Simulation summary

G0W0 from r2SCAN predicts that magnesium antimonide (P-3m1, No. 164) (on the r2SCAN+rVV10 structure) has a theoretical least direct gap of 2.10 eV.
rVV10 gives PtPb (P63/mmc) a lattice constant a of 4.440 Å and a lattice constant c of 5.627 Å. As measured, it has a = 4.258, c = 5.467 Å (anti-NiAs type, 298 K).
MACE-MPA-0 (a learned potential that was trained on PBE), at its own relaxed structure and not DFT's predicts that rock salt barium sulfide (Fm-3m, No. 225) has an energy of formation of -2.1 eV/atom. Experiment gives BaS (Fm-3m) a formation enthalpy of -460 kJ/mol (298 K).
r2SCANh gives Co3S4 (Fd-3m) a theoretical band gap of 1.5 eV.
PBE+D3 gives rock salt lead selenide (remark: without LO-TO splitting) a top optical phonon of 53 cm-1. Experiment gives it a zone-centre TO phonon of 44 cm⁻¹ (NaCl type, 77 K).
HSE06+D3 predicts that spinel cadmium chromite (remark: without LO-TO splitting) has a top optical phonon of 720 cm-1. As measured, CdCr2O4 (Fd-3m) has a highest zone-centre phonon of 647 cm⁻¹ (cubic spinel, single crystal, 290 K, Raman scattering).
revPBE gives C15 ZrV2 (Fd-3m) a volume of 17 Å³/atom. In experiments on it, the volume is 17.23 Å³/atom (diffraction).
r2SCAN+rVV10 predicts that Hg3AsS4Br (P63mc) has a cohesive energy of 2.40 eV per atom.
r2SCAN predicts that LaCoGe₃ (I4mm, No. 107) has a cohesive energy of 4.62 eV per atom.
vdW-DF2 gives CoPt3 (Pm-3m) an isotropic shear modulus of 57.2 GPa, an isotropic Young's modulus of 153 GPa, an isotropic Poisson's ratio of 0.336, an elastic constant C11 of 214 GPa, an elastic constant C12 of 126 GPa and an elastic constant C13 of 126 GPa. In experiments on it, the C11 is 297 GPa (L12 ordered (Cu3Au type), single crystal, 300 K, inelastic neutron scattering).
LDA gives B2 YMg an elastic constant C33 of 58.0 GPa, an elastic constant C44 of 41.9 GPa and an elastic constant C66 of 41.9 GPa. As measured, it has a C44 of 39 GPa.
BLYP gives B2 ScRu (Pm-3m, No. 221) an energy of formation of -0.6 eV/atom. In experiments on ScRu (Pm-3m), the formation enthalpy is -89 kJ/mol (powder, direct synthesis calorimetry).
B3LYP predicts that zinc blende aluminum phosphide (F-43m, No. 216) has a TO phonon at Γ of 432 cm⁻¹. Measurements on it find a zone-centre TO phonon of 439 cm⁻¹ (sphalerite, 298 K).
rVV10 gives spinel zinc gallate a bulk modulus of 168 GPa. When it is measured, the bulk modulus is 233 GPa (spinel).
r2SCAN0 predicts that neodymium zirconate (Fd-3m, No. 227) has an energy of formation of -3.8 eV/atom. In the lab, Nd2Zr2O7 (Fd-3m) shows a formation enthalpy of -4122 kJ/mol (298 K).
revPBE+D3 gives rutile manganese(II) fluoride (P4₂/mnm, No. 136) (remark: D3 may have made this false; without LO-TO splitting) a top optical phonon of 452 cm-1. In the lab, MnF2 (P42/mnm) shows a highest zone-centre phonon of 476 cm⁻¹ (rutile, single crystal, 298 K, B2g, highest Raman-active mode; infrared modes not listed, Raman scattering).
PBE gives barium zinc fluoride (Cmc2₁, No. 36) an elastic constant C33 of 74.3 GPa, an elastic constant C44 of 15.2 GPa and an elastic constant C66 of 25.1 GPa.
r2SCAN0 predicts that rock salt sodium chloride has a TO phonon at Γ of 173 cm⁻¹. As measured, it has a zone-centre TO phonon of 164 cm⁻¹ (300 K, reststrahlen frequency).
HSEsol predicts that Cd₄As₂I₃ (Pa-3, No. 205) has an energy of formation of -0.4 eV/atom.
r2SCAN gives orthorhombic silicon diselenide an energy of formation of -0.5 eV/atom. Experimentally, it has a formation enthalpy of -180 kJ/mol (298 K, thermochemical tables).
optB86b-vdW predicts that NaInSe₂ (R-3m, No. 166) has an energy of formation of -0.8 eV/atom.
vdW-DF3-opt2 gives zincochromite (zinc chromite) an energy of formation of -2.0 eV/atom. In experiments on ZnCr2O4 (Fd-3m), the formation enthalpy is -1550 kJ/mol, or -2.29 eV/atom (298 K, thermochemical tables).
vdW-DF-cx gives SrIn₂As₂ (P6₃/mmc, No. 194) a bulk modulus of 48 GPa.
r2SCAN gives orthorhombic palladium diselenide a highest phonon at Γ with LO-TO splitting of 266 cm⁻¹.
PET-MAD (a learned potential that was trained on r2SCAN), at its own relaxed structure and not DFT's gives lithium tetraborate (I4₁cd, No. 110) a volume of 9 Å³/atom. Measurements on it find a volume of 8.89 Å³/atom (diffraction).
LDA predicts that Bi2Ge3O9 (P63/m) has a bulk modulus of 61 GPa.
BLYP, under hydrostatic pressure predicts that alpha-manganese(II,III) oxide has a bulk modulus of 96 GPa. Measurements on it find a bulk modulus of 137 GPa (hausmannite, powder, isothermal, pressure derivative assumed 4, static compression).
r2SCAN0 gives Mg₁₀Si₃O₁₄(OH)₄ (Pnn2, No. 34) a volume of 9 Å³/atom. In the lab, it shows a volume of 8.94 Å³/atom (diffraction).
PBE+D3 gives cubic cesium tin chloride a volume of 34 Å³/atom. When it is measured, the volume is 33.35 Å³/atom (diffraction).
LDA gives Cu2Sb (P4/nmm) a volume of 15 Å³/atom. Experimentally, it has a volume of 16.28 Å³/atom (diffraction).
PBE+D3 predicts that zinc-blende CdS (F-43m) has a lattice constant a of 5.853 Å. Measurements on it find a = 5.825 Å (zincblende, 298 K).
revPBE+D3 predicts that ZnTa2O6 (P42/mnm) (remark: of the electrons alone, at long wavelengths) has a refractive index of 2.35 and a birefringence of 0.0776.